Calculated properties

With r²SCAN0, we obtain for wurtzite cadmium telluride (+1% uniaxial strain along [1-100]) a calculated smallest valence-to-conduction band gap at the same k-point of 2.584 eV. Experiment gives CdTe (P63mc) a band gap of 1.47 eV (film, UV-Vis absorption).
Calculations on GeBi4Te7 [P-3m1] (+3% biaxial strain in the (0001) plane) with GW (G0W0 from PBE) (remark: doubtful: the step to a band edge, which was taken from another method's bands, may not hold here) yield a calculated energy band gap of 0.45 eV. Experiment gives unstrained GeBi4Te7 (P-3m1) a band gap of 0.21 eV (electrical resistivity).
With rVV10, we obtain for orthorhombic vanadium(III) oxide chloride [Pmmn, orthorhombic] (+1.5% biaxial strain in the (001) plane) (remark: without LO-TO splitting) a highest phonon wavenumber at q = 0 (without LO–TO splitting) of 542 cm⁻¹.
With DFT-PBEsol, we obtain for monoclinic Mo4GaSe4S4 [Cm, monoclinic] an atomic volume of 18.5 Å3/atom.
Calculations on GeSi3 [Fmm2] with vdW-DF-cx (remark: doubtful: the gap is so narrow that the bands may be crossed or inverted) yield a calculated smallest valence-to-conduction band gap at the same k-point of 0.311 eV.
Calculations on orthorhombic Pt2Ge [Pnma, orthorhombic] (on the lattice of Ni2Ge) with DFT-PBEsol yield a calculated energy band gap of 0.00 eV.
With PET-MAD-S 1.6+D3(BJ) (machine-learned potential), we obtain for rutile magnesium fluoride [P42/mnm, tetragonal] an energy difference ΔE with respect to the Pa-3 phase of -49.67 meV atom⁻¹.
With DFT-PBE, we obtain for tetragonal WSO6 [P4mm, tetragonal] a heat of formation of -1.27 eV/atom.
Calculations on orthorhombic TiWO5 [Amm2, orthorhombic] with BLYP yield a N(E) within ~0.2 eV of EF of 0.091 states/eV per atom.
Calculations on orthorhombic SnHf2O6 [C222, orthorhombic] with MACE-MPA-0 (machine-learned potential) yield a heat of formation of -2.77 eV/atom.
Calculations on ScNbO4 [P-4m2] with DFT-PBEsol yield an atomic volume of 10.4 Å3/atom.
With vdW-DF-cx, we obtain for hexagonal HfSiC2 [P63mc, hexagonal] a calculated energy band gap of 1.01 eV.
With DFT-PBEsol, we obtain for tetragonal BST50 [P4mm, tetragonal] (remark: without LO-TO splitting) a highest phonon wavenumber at q = 0 (without LO–TO splitting) of 748 cm⁻¹.
With r²SCAN+D3(BJ), we obtain for trigonal Se [P3221] (+2.4% biaxial strain in the (0001) plane) a calculated energy band gap of 1.24 eV. In the lab, unstrained Se (P3121) shows a band gap of 1.85 eV (300 K).
With RPBE, we obtain for Hf2Ta3C5 [R-3m] (+1% uniaxial strain along [1-100], other dimensions held) a N(E) within ~0.2 eV of EF of 0.258 states/eV per atom, a strain energy per atom of 1.966 meV atom⁻¹ and a uniaxial stress (tension positive) of 5.200 GPa.
With PET-OMAD-S (machine-learned potential), we obtain for rhombohedral Cs3LaI3Br3 [R3m, rhombohedral] (at 1 GPa) an atomic volume of 47.3 Å3/atom.